perovskite gadolinium manganite by DFT-LDA → V/N 11 Å^3/atom [lab value: volume = 11.59 Å³/atom (diffraction)]
NaSmP2S6 [P21/c] by optB88-vdW (remark: 4f levels left out) → theoretical smallest direct gap 2.77 eV
cubic rubidium hexabromostannate(IV) by optB88-vdW → a 10.659 Å [lab value: a = 10.6 Å (J1_1 (K2PtCl6 type), diffraction)]
hexagonal yttrium monoaluminate [P63/mmc] by r2SCAN+D4 → theoretical energy band gap 4.4 eV
celestine (strontium sulphate) by r²SCAN → V/N 13 Å^3/atom [lab value: volume = 12.83 Å³/atom (diffraction)]
hcp hafnium metal [P63/mmc] by revTPSS → aggregate shear modulus 59.3 GPa, isotropic modulus of elasticity E 152 GPa, isotropic Poisson's ratio 0.281, C11 195 GPa, C12 75.6 GPa, C13 72.2 GPa [lab value: shear modulus = 54.2 GPa (hcp, 293 K), Young's modulus = 137 GPa (alpha, hcp, 293 K), Poisson's ratio = 0.26 (hcp, 298 K), C11 = 181.1 GPa (single crystal, 300 K), C12 = 77 GPa (experimental value quoted from Landolt-Börnstein), C13 = 66.1 GPa (single crystal, 298 K)]
wolframite nickel(II) tungstate by r2SCAN+rVV10 (remark: the highest of several in any direction; with HSE06's ε∞) → LO phonon frequency at Γ 901 cm⁻¹
caesium thiocyanate [Pnma] by vdW-DF-cx → C33 28.0 GPa, C44 2.1 GPa, C66 3.4 GPa
cotunnite-type lead dibromide [Pnma] by r2SCANh → a 8.144 Å, b lattice parameter 4.739 Å, lattice constant c 9.805 Å [lab value: a = 8.068, b = 4.767, c = 9.466 Å (diffraction, on the paper's own axes)]
NbMn2 Laves phase by vdW-DF2 → V/N 14 Å^3/atom
PrRu4P12 [Im-3] by r2SCAN+D3 → bulk modulus B 181 GPa [lab value: bulk modulus = 207 GPa (give or take 12, at room temperature, by x-ray diffraction under pressure, on a powder)]
EuAuSb [P63/mmc] by revPBE+D3 → V/N 25 Å^3/atom [lab value: volume = 26.70 Å³/atom (diffraction)]
alpha-titanium silicocarbide by r2SCAN+D4 → formation enthalpy -1.0 eV per atom
CsTbCdSe3 [Cmcm], structure from r2SCAN with the rVV10 vdW correction by HSE (remark: 4f levels left out) → theoretical energy band gap 3.1 eV [lab value: band gap = 2.6 eV (single crystal, (001) face)]
B4C [Cm] by r2SCAN0 → aggregate shear modulus 223 GPa, isotropic modulus of elasticity E 518 GPa, isotropic Poisson's ratio 0.163 [lab value: B4C (R-3m): shear modulus = 188 GPa (ceramic, hot-pressed, 99.6% dense, resonance frequency), Young's modulus = 448 GPa (293 K), Poisson's ratio = 0.187 (ceramic, 298 K, hot-pressed, 97% purity, about 99% dense, unstressed, ultrasonic pulse-echo)]
Co2FeGa [Fm-3m] by revTPSS → formation enthalpy -0.3 eV per atom [lab value: formation enthalpy = -103.2 kJ/mol (powder, 298 K, high-temperature direct synthesis calorimetry)]